First-principles data

With MACE-MPA-0 (machine-learned potential), we obtain for indium gallium aluminum nitride (InGa₂Al₃N₆) (space group P3m1) ((112̄0) biaxial strain, ε = -2.4%) a mean atomic volume of 11.4 Å^3/atom. Calculations on hafnium tin oxide (HfSnO₄) (space group Pmma) ((100) biaxial strain, ε = -1.5%) with r²SCAN+D3(BJ)-ATM yield a hole effective mass (harmonic mean over directions) of 3.918 m_e, an energy relative to the unstrained structure of 6.629 meV per atom and an average of the two in-plane principal stresses (tension taken as positive) of -3.567 GPa. With PET-OMat-S+D3(BJ) (machine-learned potential), we obtain for yttrium sesquichloride (space group C2/m) ((001) biaxial strain, ε = +3.6%) an energy relative to the unstrained structure of 10.55 meV per atom and an average of the two in-plane principal stresses (tension taken as positive) of 1.718 GPa. With DFT-PBE, we obtain for Zr2NCl (space group P-6m2) (+1.2% biaxial strain in the (0001) plane) an a-axis length of 3.187 Å, a c-axis lattice parameter of 7.047 Å, a D_calc of 6.210 g/cm3, a mean distance to the closest neighbouring atom of 2.453 Å, a smallest first-neighbour distance of zirconium of 2.348 Å and a longest center-to-vertex distance in the Zr coordination polyhedron of 2.348 Å. Calculations on AlGa3O6 (space group R3) with DFT-PBEsol yield a m_e* of 0.27 m_e. With DFT-HSE06, we obtain for MnPtSb (space group F-43m) a largest single-site spin moment (m_max) of 4.311 μB. Measurements on it find an ordered moment of 4.02 μB (for Mn, XMCD sum rules). Calculations on ordered Mo₀.₂₅W₀.₇₅ (space group Fm3̄m) ((001) biaxial strain, ε = -1%) with optB88-vdW yield an energy relative to the unstrained structure of 5.596 meV per atom and an average of the two in-plane principal stresses (tension taken as positive) of -5.763 GPa. With Stillinger-Weber (force field), we obtain for ordered ZnS₀.₅Se₀.₅ (space group P3m1) ((0001) biaxial strain, ε = -1%) (remark: without LO-TO splitting) a top zone-centre optical mode of 450 cm-1. Calculations on wurtzite zinc selenide with PET-MAD-S 1.6 (machine-learned potential) (remark: doubtful: it includes the strain energy of another functional's geometry) yield an E_f of -0.87 eV/atom. Experiment gives ZnSe (F-43m) a formation enthalpy of -163 kJ/mol (298 K). Calculations on α-sodium aluminate (ε_[11̄00] = +0.5%, uniaxial) with DFT-PBE yield a c-axis lattice parameter of 16.07 Å, a D_calc of 3.476 g/cm3, a mean distance to the closest neighbouring atom of 2.057 Å, a smallest first-neighbour distance of aluminum of 1.955 Å, a longest center-to-vertex distance in the Al coordination polyhedron of 1.964 Å and an average transverse strain of -0.094 %. Experiment gives NaAlO2 (α-NaFeO2 type, R-3m) a density of 3.61 g/cm³ (high-pressure form, synthesised at 110 kbar and 900 C). Experiment gives unstrained NaAlO2 (α-NaFeO2 type, R-3m) a = 2.868, c = 15.88 Å. With DFT-PBEsol, we obtain for ordered Al₀.₇₅In₀.₂₅N (space group I4/mmm) (under uniaxial strain of +2.4% in the [001] direction, other dimensions fixed) an energy relative to the unstrained structure of 6.332 meV per atom and a stress along the uniaxial loading direction (positive for tension) of 8.705 GPa. Calculations on NiAsTe (space group Immm) with PET-OMat-S (machine-learned potential) (remark: doubtful: it relaxed to a cell whose proportions differ from the given one's by over 8%) yield a mean atomic volume of 19.3 Å^3/atom. With DFT-r2SCAN, we obtain for ordered PbGe₀.₂₅Sn₀.₇₅ (space group P2) (under uniaxial strain of +2% in the [001] direction, other dimensions fixed) a computed band gap of 0.00 eV. With GFN1-xTB (tight binding), we obtain for wurtzite boron phosphide (space group P6₃mc) an energy relative to zinc blende of 18.66 meV per atom. Calculations on lanthanum aluminum yttrium oxide (LaAlY₂O₆) (space group P3m1) with DFT-PBE (remark: doubtful) yield a hole effective mass (harmonic mean over directions) of 7.672 m_e. With MACE-MPA-0 (machine-learned potential), we obtain for KLiTa2O6 (space group Pmm2) (+1.6% uniaxial strain along [010]) a mean atomic volume of 13.1 Å^3/atom.